DFT results

| Compound | Symmetry | Case | experiment | Method | Remark | Theoretical band gap Eg [eV] |
|---|---|---|---|---|---|---|
| Cr2O3 (chromic oxide) | Immm, no. 71 | (010) facet, 5.8 Å film | bulk Cr2O3 (R-3c): band gap 3.3 eV (mostly optical) | HSE06 | not the ground state | 2.27 |
| ordered InP0.5As0.5 | P4/mmm, no. 123 | - | - | r2SCAN | - | 0.00 |
| (11-20) NiAs-type magnesium telluride surface | - | 8.4 Å film | bulk MgTe (F-43m): band gap 3.5 eV (quoted in the Experimental column of Table 1) | HSE12s | - | 2.48 |
| ordered Sc0.5In0.5N | P3m1, no. 156 | - | - | r2SCANh | - | 2.48 |
| Cr3CoB2 | Fmm2 | - | - | PBEsol | - | 0.00 |
| (101) Pt5Zn4Ga surface | P4/mmm, no. 123 | 11.2 Å film | - | HSE06 | - | 0.00 |
| FePt2Zn | P4/mmm, no. 123 | - | - | HSE06 | - | 0.00 |
| Pb2CdI6 | P-31m, no. 162 | two-dimensional structure, 1 layer | - | HSE12 | - | 3.64 |
| In2AlN3 | I-4m2, no. 119 | - | - | HSE06 | - | 1.59 |
| ZrW2MoSe7S | Pm, no. 6 | - | - | LDA | - | 0.00 |
| (001) Au6Ag5In surface | Immm, no. 71 | 12.2 Å film | - | PBEsol | - | 0.00 |
| (110) YScZnIn surface | F-43m, no. 216 | 10.0 Å film | - | HSE12s | - | 0.00 |
| Ni2AlP | P21/c | - | - | HSE06 | - | 0.00 |
| NdCoAsO | P4/nmm, no. 129 | - | band gap 0 eV (metallic, no gap) | PBEsol+U | - | 0.00 |
| Pd5SnTe2 | I4/mmm, no. 139 | two-dimensional structure, 2 layers | - | HISS | - | 0.00 |
| h-boron nitride | - | - | band gap 5.9 eV (h-BN, approximate) | evGW0@r2SCAN | - | 6.30 |
| MgTi4InN2 | P-6m2, no. 187 | - | - | HSE06 | - | 0.00 |
| V4Al3 | I4/mmm, no. 139 | - | - | HSE06 | - | 0.00 |
| (10-10) Ti3Pd3Ge2Si surface | P-62m, no. 189 | 11.3 Å film | - | r2SCAN | - | 0.00 |
| ordered W0.5Mo0.5O3 | Pm, no. 6 | two-dimensional structure, 2 layers | - | HSE06@PBE | - | 2.40 |
| Ru4Ir4Co | I4/mmm | - | - | vdW-DF2 | - | 0.00 |
| Rb2TiF5 | Immm, no. 71 | - | - | r2SCAN+D3(BJ)-ATM | - | 0.50 |
| (11-20) La2PtPd surface | R-3m, no. 166 | 8.4 Å film | - | r2SCAN+SOC | - | 0.00 |
| Ge (germanium) | R-3m, no. 166 | - | - | r2SCAN+SOC | - | 0.00 |